DFT results

Calculations on PtTa2Te5Se [Cm] with HSE06 (remark: doubtful: it includes the strain energy of another functional's geometry) yield a formation energy of -0.51 eV/atom. Calculations on palmierite-type Sr3V2O8 (-1% (10-10) biaxial strain) with HSE06 yield a lattice constant a of 5.670 Å, a lattice constant c of 19.86 Å, a density of 4.484 g/cm³, a mean distance to the nearest neighbour of 1.871 Å, a shortest distance from O to its first shell of neighbours of 1.677 Å and a longest distance from O to its first shell of neighbours of 1.711 Å. Experiment gives unstrained Sr3V2O8 (R-3m) a = 5.619, c = 20.105 Å (powder, 295 K, combined X-ray and neutron Rietveld refinement). Calculations on K3O4F [I4/mmm] with SevenNet-0 (machine-learned potential) yield an elastic constant C11 of 38.04 GPa, an elastic constant C12 of 19.02 GPa, an elastic constant C13 of 6.70 GPa, an elastic constant C33 of 40.49 GPa and an elastic constant C44 of 0.13 GPa. With mBEEF, we obtain for Ce2CoRuSi2 [P-4m2] a net magnetic moment of 0.32 μB/atom. Calculations on MoPt4 [I4/m] (under biaxial strain of +2.4% in the (001) plane, other dimensions fixed) with MEAM (force field) yield an energy relative to the unstrained cell of 28.41 meV/atom and a mean in-plane stress, positive in tension of 11.69 GPa. Calculations on Cu2BiAlSe4 [I-42m] (using the Cu2TlAlSe4 cell parameters) with HSE06 yield a calculated band gap of 0.81 eV. With SOGGA11-X, we obtain for C10H5F5Fe [P2_1/m] a calculated band gap of 7.05 eV. With WC, we obtain for rosiaite-type PbSb2O6 (pressure: 7.5 GPa) a calculated smallest direct gap of 2.267 eV.